First-principles data

Calculations on PdAsS (space group No. 15) with r2SCAN+rVV10 yield a volume of 19.6 Å³ per atom. As measured, PdAsS (P213) has a volume of 17.56 Å³/atom (diffraction). With PBE, we obtain for MgTiOsSi (space group No. 216) a calculated least direct gap of 0.76 eV. With r2SCAN, we obtain for Mn3Ga (space group No. 221) a density of 6.83 g/cm³, a cohesive energy of 3.26 eV/atom and a states at Fermi level of 0.734 per eV per atom. In experiments on Mn3Ga (tetragonal, I4/mmm), the density is 7184 kg/m³ (300 K, from X-ray cell). With HSE06, we obtain for TlThF5 (space group No. 11) a calculated least direct gap of 5.75 eV.